Calculated properties

We ran GW (G0W0@r2SCAN) on AlSiCN (space group #156) (pressurized to 2 GPa) and found that its calculated smallest direct gap is 5.945 eV. We ran HSE06 on CsLiCdS2 (space group I-4m2) and found that its calculated smallest direct gap is 3.203 eV. When strontium hexafluorosilicate (space group #225) is calculated with LDA, the calculated smallest direct gap is 7.068 eV. When ordered Ca₂MgSb₁.₅As₀.₅ (space group #8) is calculated with HSE06, the calculated smallest direct gap is 1.788 eV. When cubic lanthanum aluminate (space group #221) is calculated with HSE06, the calculated smallest direct gap is 5.019 eV. Experimentally, LaAlO3 (R-3c) has a band gap of 5.6 eV (single crystal, optical measurement). When barium hafnium oxide (Ba₄Hf₃O₁₀) (space group #139) (pressurized to 4 GPa) is calculated with HSE06, the calculated smallest direct gap is 5.311 eV. We ran DD-r2SCANH on CdZn5SSe5 (space group Cm) (+1.2% shear strain between [001] and [010]) and found that its calculated smallest direct gap is 2.812 eV. When ordered Cd₀.₅Zn₀.₅S₀.₇₅Se₀.₂₅ (space group #35) (+3.6% axial strain in the [010] direction) is calculated with BEEF-vdW, the calculated smallest direct gap is 1.062 eV. When wurtzite gallium nitride (+1.2% axial strain in the [11̄00] direction) is calculated with HSE06, the calculated smallest direct gap is 3.119 eV. Measurements on unstrained GaN (P63mc) find a band gap of 3.4 eV (bulk). We ran HSE06 on beryllium zinc telluride (BeZn₂Te₃) (space group #44) and found that its calculated smallest direct gap is 2.845 eV. We ran rev-vdW-DF2 on trigonal Se (space group P3121) (+4.5% biaxial strain in the (0001) plane, other dimensions held) and found that its calculated smallest direct gap is 0.744 eV. In the lab, unstrained Se (P3221) shows a smallest direct gap of 1.95 eV (at an unstated temperature). When SnHf4O9 (space group C2) is calculated with HSE06, the calculated smallest direct gap is 4.711 eV and the directional harmonic mean hole mass ⟨1/mh*⟩⁻¹ is 2.212 m_e. When gallium aluminum nitride (GaAl₂N₃) (space group #119) (uniaxial strain ∥ [100]: +2.4%, transverse dimensions constant) is calculated with B3LYP, the calculated smallest direct gap is 4.804 eV. In the lab, GaAl2N3 (alloy, P63mc) shows a band gap of 4.87 eV (film, optical transmittance and reflectance). When Ba3As2O8 (space group R-3m) is calculated with HSE06, the calculated smallest direct gap is 6.492 eV. We ran DD-PBE0 on Li2ZnGeS2Se2 (space group C2) and found that its calculated smallest direct gap is 3.063 eV. When silver indium bromide (AgInBr₄) (space group #82) (pressurized to 3 GPa) is calculated with HISS+SOC, the calculated smallest direct gap is 3.642 eV. When lanthanum copper sulfide (LaCuS₂) (space group #156) (under +0.75% shear between [0001] and [11̄00]) is calculated with optB86b-vdW, the calculated smallest direct gap is 1.810 eV. When mazorite (Ba₃P₂O₈) is calculated with DD-r2SCANH+SOC, the calculated smallest direct gap is 8.848 eV. When wurtzite beryllium oxide (uniaxial strain ∥ [0001]: -2.25%, transverse dimensions constant) is calculated with B3PW91, the calculated smallest direct gap is 10.01 eV. Measurements on unstrained BeO (P63mc) find a band gap of 10.6 eV. We ran HSE06 on Be2C3 (space group Pnnm) (+3.6% uniaxial strain along [010]) and found that its calculated smallest direct gap is 3.003 eV. We ran LDA on AgScGeO₄ (space group #82) and found that its calculated smallest direct gap is 2.140 eV. We ran HSE06 on perovskite potassium zinc fluoride (+3% (001) biaxial strain, out-of-plane dimension fixed) and found that its calculated smallest direct gap is 7.508 eV. We ran HSE06 on ordered Ba₀.₅Sr₀.₅Te (space group #160) and found that its calculated smallest direct gap is 2.966 eV. We ran PBEsol on Al₆PAs₄Sb (space group #156) (fixed Ga₆PAs₄Sb cell) and found that its calculated smallest direct gap is 0.549 eV.